We ran DFT (LDA) on monoclinic LiNbO3 (LN) (C2/m) (uniaxial strain ∥ [010]: -0.8%) and found that its average volume per atom is 11.3 Å^3/atom. As measured, unstrained LiNbO3 (R3c) has a volume of 10.63 Å³/atom (293 K, diffraction).
When Li2Ca (Fd-3m) is calculated with DFT-PBEsol, the average volume per atom is 27.2 Å^3/atom. As measured, it has a volume of 28.94 Å³/atom (diffraction).
When hexagonal Cs2Se (caesium selenide) (P63/mmc) is calculated with DFT-PBE, the average volume per atom is 43.6 Å^3/atom.
When CuZr (Cm) (+1% biaxial strain in the (001) plane) is calculated with PET-OMAD-S (machine-learned potential), the average volume per atom is 17.0 Å^3/atom.
We ran GFN1-xTB (tight binding) on MnP-type nickel monosilicide (uniaxial strain ∥ [010]: +0.5%) (remark: doubtful: it relaxed to a cell whose proportions differ from the given one's by over 8%) and found that its average volume per atom is 13.9 Å^3/atom. As measured, unstrained NiSi (Pnma) has a volume of 12.15 Å³/atom (diffraction).
When high quartz (silicon dioxide) is calculated with DFT-PBEsol, the average volume per atom is 14.0 Å^3/atom. As measured, it has a volume of 13.23 Å³/atom (diffraction).
When rock-salt cesium chloride (Fm-3m) (under biaxial strain of -2% in the (001) plane) is calculated with PET-OMAD-S (machine-learned potential), the average volume per atom is 39.5 Å^3/atom. Measurements on unstrained CsCl (Fm-3m) find a volume of 43.24 Å³/atom (diffraction).
When orthorhombic Ag3Cu3SnSb (Pmm2) is calculated with DFT-PBEsol, the average volume per atom is 16.4 Å^3/atom.
We ran CHGNet 0.3.0 (machine-learned potential) on L12 trinickel silicide (at p = 5 GPa) and found that its average volume per atom is 10.5 Å^3/atom.
We ran PBE+D3(BJ) on Mo3ReS8 (P-6m2) and found that its average volume per atom is 17.1 Å^3/atom.
We ran PBE+rVV10L on cubic Sc3GaSi (Pm-3m) and found that its average volume per atom is 24.3 Å^3/atom.
We ran DFT-PBEsol on monoclinic SnGe2SiO8 (C2/m) (uniaxial strain ∥ [001]: -1%) and found that its average volume per atom is 9.6 Å^3/atom.